optB88-vdW+SOC run on TaMnRu₂ [P4/mmm, #123] finished: net spin moment = 0.96 Bohr magnetons per atom
GGA-PBEsol run on VTe2 [P63mc] finished: net spin moment = 0.41 Bohr magnetons per atom
DFT-LDA run on VFeCoGa [F4̄3m, #216] finished: net spin moment = 0.19 Bohr magnetons per atom
GGA-PBEsol run on Ba2CrSbO6 [Fm-3m], -0.75% biaxial strain in the (111) plane finished: net spin moment = 0.30 Bohr magnetons per atom
GGA-PBEsol run on ErPtBi [F4̄3m, #216], (001) biaxial strain, ε = +2% finished: net spin moment = 0.91 Bohr magnetons per atom
TASK run on Li2MnSnSe4 [I-4], -1.5% biaxial strain in the (001) plane finished: net spin moment = 0.00 Bohr magnetons per atom
r²SCAN run on MnGaGe [P4/nmm, #129] finished: net spin moment = 1.03 Bohr magnetons per atom; vs expt.: saturation moment per atom 0.5533 μB (4.2 K, saturation magnetization)
optPBE-vdW run on NiIr3Co4 [C222] finished: net spin moment = 0.76 Bohr magnetons per atom
r²SCAN run on Cu₂MnSiSe₂Te₂ [Fmm2, #42] finished: net spin moment = 0.62 Bohr magnetons per atom
r²SCAN run on La₂MnSn [R3m, #160] (remark: not the ground state) finished: net spin moment = 0.72 Bohr magnetons per atom
r²SCAN run on antiperovskite Gd₃AlC, (001) biaxial strain, ε = -2.4% finished: net spin moment = 4.25 Bohr magnetons per atom
PBEsol+U run on CdMn₂SnO₆ [R3, #146] finished: net spin moment = 0.80 Bohr magnetons per atom
HSE12 run on MoInO₄ [I4₁md, #109] finished: net spin moment = 0.17 Bohr magnetons per atom
PBE0 run on MgVI₄ [R3̄m, #166], uniaxial [112̄0] strain of +3.6%, laterally clamped finished: net spin moment = 0.50 Bohr magnetons per atom
r²SCAN+rVV10 run on HfCoNiSi₂ [I4̄m2, #119] finished: net spin moment = 0.24 Bohr magnetons per atom
r²SCAN+D3(BJ)-ATM run on AuO2F6 [P-1], at 1 GPa finished: net spin moment = 0.11 Bohr magnetons per atom
r²SCAN run on L12 Ni₃In, under uniaxial strain of -1% in the [110] direction finished: net spin moment = 0.23 Bohr magnetons per atom
DFT-LDA run on Rb₂VCl₃F [Immm, #71], uniaxial [001] strain of +2.4%, laterally clamped (remark: not the ground state) finished: net spin moment = 0.43 Bohr magnetons per atom
GGA-PBEsol run on K₂TiRuF₆ [Fm3̄m, #225] (remark: doubtful) finished: net spin moment = 0.20 Bohr magnetons per atom
r²SCAN run on Ba₆Co₂NiGe₃ [Cm, #8] finished: net spin moment = 0.22 Bohr magnetons per atom
HISS run on TiVS₄ [P2/m, #10], lattice parameters set to HfVS₄ values finished: net spin moment = 0.17 Bohr magnetons per atom
rVV10 run on V₂PtS₂Se₄ [P3m1, #156] finished: net spin moment = 0.24 Bohr magnetons per atom
vdW-DF-C09 run on Cr₃FeAl₄ [P4/mmm, #123] (remark: not the ground state) finished: net spin moment = 1.07 Bohr magnetons per atom
r²SCAN+rVV10 run on Hf₂CrN₃ [Immm, #71] finished: net spin moment = 0.43 Bohr magnetons per atom